Simulation summary

[r²SCAN] Mn5CoN2 (Cmmm): bulk modulus = 124 GPa
[r²SCAN] rhombohedral TaNb2AuC2S (R3m, #160): bulk modulus = 194 GPa
[GGA-PBEsol] Zr3O (P321): bulk modulus = 140 GPa
[r²SCAN+rVV10] tetragonal NaAl7Ge (P4/nmm, #129): bulk modulus = 67 GPa
[r²SCAN] Y(AsF6)(BF4)2 (P21/m): bulk modulus = 45 GPa
[r²SCAN] cubic Mn2FeCo3Si2 (Pn-3m, #224): bulk modulus = 240 GPa
[r²SCAN] TmAuS2 (Pnma): bulk modulus = 60 GPa
[GGA-PBEsol] cubic AcB6 (Pm-3m, #221): bulk modulus = 181 GPa
[r²SCAN] monoclinic CoAlO3 (P21/c, #14): bulk modulus = 266 GPa
[r²SCAN] orthorhombic Ni3Al2Si3 (Pmmn, #59): bulk modulus = 167 GPa
[r²SCAN+rVV10] orthorhombic CsHg2 (Imma, #74): bulk modulus = 16 GPa
[r²SCAN] tetragonal Pt6SnTe (I4mm, #107): bulk modulus = 182 GPa
[r²SCAN+rVV10] monoclinic GaAl4N5 (P21, #4): bulk modulus = 210 GPa
[r²SCAN] hexagonal Ti2NbSi6 (P6222, #180): bulk modulus = 162 GPa
[r²SCAN] orthorhombic Sr5Co16Si8 (Cmmm, #65): bulk modulus = 34 GPa
[r²SCAN] trigonal Mg6Ir2O9 (P-31m, #162): bulk modulus = 171 GPa
[GGA-PBEsol] orthorhombic Cs2Ir2PtGe3 (Cmcm, #63): bulk modulus = 36 GPa
[r²SCAN] orthorhombic ZnO2 (Pnnm, #58): bulk modulus = 163 GPa; vs experiment: ZnO2 (Pa-3): bulk modulus 174 GPa (nanostructure, compression to 36 GPa at room temperature)
[r²SCAN+U] TlFe(BO3)2 (R-3): bulk modulus = 166 GPa
[r²SCAN] LuMg2 (Cmcm): bulk modulus = 44 GPa
[r²SCAN+rVV10] rhombohedral CrGeTe3 (R-3, #148): bulk modulus = 30 GPa; vs experiment: bulk modulus 48 GPa (298 K, Birch-Murnaghan fit with pressure derivative 4, high-pressure XRD)
[r²SCAN] orthorhombic Ir2GeSi (Pmn21, #31): bulk modulus = 201 GPa
[r²SCAN+rVV10] YSiTe3 (P21/c): bulk modulus = 40 GPa
[r²SCAN] orthorhombic Rb2PtTeO5 (Cmcm, #63): bulk modulus = 77 GPa
[r²SCAN+rVV10] tetragonal Na2Zn11S12 (P42/nmc, #137): bulk modulus = 74 GPa
[r²SCAN] Ba8Sr8Ca7GdBiMo7O48 (P1): bulk modulus = 121 GPa
[r²SCAN] rhombohedral Mg3Ti4Co4Cu3Sb7 (R3, #146): bulk modulus = 112 GPa
[r²SCAN+rVV10] orthorhombic KSc3S5 (Pnma, #62): bulk modulus = 41 GPa
[r²SCAN] CaPdF4 (I4/mcm): bulk modulus = 86 GPa
[r²SCAN] orthorhombic Na2Ru2O7 (Ima2, #46): bulk modulus = 130 GPa
[r²SCAN+rVV10] tetragonal Ba8Ag2SnTe5 (I4/mmm, #139): bulk modulus = 28 GPa
[r²SCAN] rhombohedral NiGaGe (R-3m, #166): bulk modulus = 120 GPa